ordered Cs0.5Rb0.5Cl (P-3m1, no. 164) by MACE-MPA-0 (machine-learned potential) → formation energy -2.0 eV/atom
ordered KCl0.8I0.2 (P4/mmm, no. 123) by DFT (PBE) → density 2.227 g/cm³, average nearest-neighbor distance 3.244 Å, lattice constant a 9.256 Å, unit-cell parameter c 4.041 Å, mean radius of the first coordination shell around the potassium site 3.343 Å
Zr2V2WRe (C2/m) by DFT (PBEsol) → lowest zone-centre optic mode frequency (negative when imaginary) 144.8 1/cm
TaCoAs (Pnma, no. 62) by DFT (PBE) → formation energy -0.4 eV/atom
AlBNP (Cm, no. 8), [001] axis strained uniaxially by +0.5% by DFT (PBEsol) → average volume per atom 12 Å3/atom
alpha′-Ag3In (Pm-3m, no. 221) by PET-OMAD-S (machine-learned potential) → formation energy -0.1 eV/atom
TiSi2O6 (C2, no. 5), +0.5% (100) biaxial strain by HSE06 hybrid DFT → calculated energy gap 6.0 eV
NiMo2 (P-3m1, no. 164) by EAM (force field) → lowest zone-centre optic mode frequency (negative when imaginary) 79.68 1/cm
CdPbSTe (R3m, no. 160), lattice parameters set to CdHgSTe values by DFT (PBEsol) → effective mass of electrons 0.43 m0
ordered GaP0.5As0.5 (Pm, no. 6) by DFT (PBEsol) → lattice constant a 6.792 Å, lattice parameter b 3.923 Å, unit-cell parameter c 9.609 Å, density 4.773 g/cm³, average nearest-neighbor distance 2.384 Å, angle β between the conventional lattice vectors a and c 90.02 deg
Ag3Cl2Br (Immm, no. 71) by DFT (PBE) (remark: doubtful) → m_h* (harmonic average over directions) 0.694 m0
Sr2FeO3F (P4/nmm, no. 129), +0.5% (001) biaxial strain by MACE-MPA-0 (machine-learned potential) → average volume per atom 15 Å3/atom; vs expt.: unstrained Sr2FeO3F (P4/nmm): volume 13.95 Å³/atom (diffraction)
Si2GeO6 (C222), at 5 GPa by r2SCAN meta-GGA → lattice constant a 5.063 Å, lattice parameter b 8.833 Å, unit-cell parameter c 5.624 Å, density 2.968 g/cm³, average nearest-neighbor distance 1.610 Å, smallest first-neighbour distance of silicon 1.593 Å
ScGe2SbTe5 (P3m1) by DFT-LDA → average volume per atom 27 Å3/atom
α-MgSO4, [010] axis strained uniaxially by -1.5% by DFT (PBEsol) → total energy per atom referenced to zero strain 1.136 meV atom⁻¹, axial stress under uniaxial loading (tensile positive) -1.787 GPa
hexagonal-diamond Ge (P63/mmc) by DFT (PBE) → G_VRH 43.82 GPa, Young's modulus E in the Hill approximation 105.6 GPa, C11 123.2 GPa, C12 32.38 GPa, C13 20.49 GPa, C33 144.4 GPa; vs expt.: Ge (Fd-3m): shear modulus 55 GPa (polycrystal, 298 K), Young's modulus 131.6 GPa (isotropic aggregate from single-crystal elastic constants)
SnWO5 (Pmm2, no. 25), at a pressure of 8 GPa by LAK → calculated smallest direct gap 0.975 eV
HfSnW2N4O4 (Cm, no. 8) by DFT (PBEsol) → effective mass of electrons 0.96 m0
LaInSeTe (R3m, no. 160) by revTPSS → m_h* (harmonic average over directions) 0.231 m0
Cs2LaYZn2Te6 (C2/m, no. 12) by r2SCAN meta-GGA → calculated energy gap 1.9 eV
kesterite-type Cu2HgSnSe4, -1% (001) biaxial strain by SevenNet-l3i5 (machine-learned potential) → total energy per atom referenced to zero strain 0.767 meV atom⁻¹, direction-averaged in-plane stress σ_ip (positive for tension) -0.484 GPa
ZrSiS (P4/nmm, no. 129) by DFT (PBEsol) → C44 89.85 GPa, Poisson's ratio (Voigt–Reuss–Hill average) 0.221, longitudinal acoustic velocity (polycrystalline average) 7.306 km/s, speed of sound (shear waves, polycrystal) 4.373 km/s, Debye temperature from elastic wave velocities 564.9 K
MgPtAgGa (F-43m, no. 216), at a pressure of 2 GPa by DFT (PBE) → average volume per atom 16 Å3/atom
VWGe2Si2 (P4/mmm, no. 123) by r2SCAN meta-GGA → N(E) within ~0.2 eV of E_F 0.326 states/eV per atom